Simulation summary

Ni3AuIn2 (space group P-6m2, hexagonal), neutral missing In atom (V_In) (9-fold site), 36 atoms per supercell; r²SCAN; density of states within about 0.4 eV of the Fermi level: 0.838 states/eV per atom
Ru6ZnSi5 (space group C2/m, monoclinic), neutral Zn-on-Ru antisite defect (Zn_Ru) (next to 6 Ru, 6 Si and 2 Zn), 24 atoms per supercell; r²SCAN; largest shift of a host atom: 0.151 Å
WPt3 (space group P6_3/mmc, hexagonal), Mo incorporated on the W sublattice (Mo_W), 1 out of 6; GGA-PBEsol; density of states within about 0.4 eV of the Fermi level: 0.643 states/eV per atom
LiY (space group Cmmm, orthorhombic); HSE03; theoretical band gap: 0.00 eV
SrHfP2 (11-20) surface (space group R3m, rhombohedral), 7.6 Å thick film; HSE; theoretical band gap: 0.86 eV
SrAuP (11-20) surface (space group P6_3/mmc, hexagonal), 4.3 Å thick film; r²SCAN; mean distance to the nearest neighbour: 2.604 Å; distance between the film's outermost nuclei: 2.177 Å; shortest distance between two atoms: 2.390 Å
L12 ScRh3; vdW-DF2; density of states within about 0.2 eV of the Fermi level: 0.834 states/eV per atom; mean Fermi velocity: 4.271 10⁵ m/s
La2Pt4GeSi3 (space group P-4m2, tetragonal), neutral N at an interstitial site (N_i), 30 atoms per supercell; BEEF-vdW; density of states within about 0.4 eV of the Fermi level: 0.431 states/eV per atom
La4Ti3O12 (space group R-3); r2SCANh; theoretical widest gap near the Fermi level: 4.316 eV; theoretical gap between filled and empty levels: 4.316 eV [observed: band gap 3.9 eV (powder, diffuse reflectance)]
α-tungsten diphosphide (010) surface, 4.7 Å thick film; HSE; theoretical band gap: 0.00 eV [observed: bulk WP2 (Cmc21): band gap 0 eV (a metal, no gap)]
Hf2Nb4CN5 (space group P3m1, trigonal), neutral missing N atom (V_N) (site 4 of 5), 48-atom supercell, referenced to the pure elements; GGA-PBEsol; defect formation energy: 3.03 eV
AgCuHgGeTe4 (space group I-4, tetragonal), Cd incorporated on the Hg sublattice (Cd_Hg), 1 out of 5; HSE; substitution energy: -0.69 eV
Sc2As (space group P-62m, hexagonal); DFT-LDA; volume: 18.8 Å³ per atom
Cd8S2Se5Te (space group Cm, monoclinic), neutral Te-on-Se antisite defect (Te_Se) (site 5 of 5), 32 atoms per supercell; r²SCAN; theoretical widest gap near the Fermi level: 0.806 eV; theoretical gap between filled and empty levels: 0.806 eV
germanium diarsenide, neutral Ge-on-As antisite defect (Ge_As) (site 4 of 4) in a sheet, 48 atoms per supercell; GGA-PBEsol (remark: doubtful); net spin moment of the cell: 0.500 μB; largest spin moment on one atom: 0.089 μB
Ca2Mg3In2 (space group P-1, triclinic); GGA-PBEsol; volume: 26.5 Å³ per atom
Pt2Al3 (11-20) surface (space group P-3m1, trigonal), 4.2 Å thick film; rMS-RPBEl; work function: 4.73 eV
Pt7Cu (space group Fm-3m), Re substituting for Pt (next to 12 Pt), 1 in 28; GGA-PBEsol; density of states within about 0.4 eV of the Fermi level: 1.035 states/eV per atom
YMo2Si2C (space group P4/mmm), Ge substituting for Si, 1 in 16; r2SCAN+SOC (remark: doubtful: it includes the strain energy of another functional's geometry); substitution energy: 0.28 eV
NdIrInAl2Ga2 (space group P-4m2); SevenNet-l3i5 (machine-learned potential); energy of mixing from NdIrInGa4 and NdIrInAl4 in the P4/mmm structure: 1.360 meV/atom
VWMoMn (space group F-43m, cubic), Sb incorporated on the vanadium sublattice (Sb_V), 1 out of 8; GGA-PBEsol (remark: doubtful); substitution energy: 1.39 eV
MnIrCoGe (space group F-43m); PBEsol+DMFT; largest lasting moment of a d shell in the paramagnet: 3.553 μB; largest instantaneous moment of a d shell: 3.711 μB
RhPdBi4 (space group P4/mmm, tetragonal); GGA-PBEsol; density of states within about 0.4 eV of the Fermi level: 0.459 states/eV per atom
La2Ru2Ga2C, (100) film, about 13 Å thick (on the ordered crystal's own axes), with In for the outermost Ga; r²SCAN; work function: 3.75 eV
Zr3IrNi2Zn3 (space group P-62m), (10-10) surface, 18.3 Å film; DFT-LDA; work function: 3.54 eV
TaMnCo2 (space group Fm-3m); r²SCAN; density of states within about 0.4 eV of the Fermi level: 0.433 states/eV per atom; spin polarisation near the Fermi level: 75.18 %; largest spin moment on one atom: 3.650 μB
ScAg2In (space group Fm-3m), Au substituting for Ag, 1 in 16; r²SCAN; density of states within about 0.4 eV of the Fermi level: 0.373 states/eV per atom
Ti2Sn (space group P6_3/mmc, hexagonal), Y incorporated on the Sn sublattice (Y_Sn), 1 out of 12; HSE; substitution energy: 3.05 eV
Na2PdCl6 (space group R-3), sheet, 1 layer; GGA-PBEsol; electron affinity: 5.85 eV
GaAl3AsSb3 (space group P3m1, trigonal); MACE-MPA-0 (machine-learned potential); lowest optical phonon at the zone centre (negative if imaginary): 43.35 cm⁻¹
La3InO3 (space group C2/m, monoclinic); r²SCAN (remark: doubtful); density of states within about 0.4 eV of the Fermi level: 0.262 states/eV per atom
BaAu2Ga2 (space group I4/mmm, tetragonal), neutral H at an interstitial site (H_i), 25 atoms per supercell; MS0; density of states within about 0.4 eV of the Fermi level: 0.461 states/eV per atom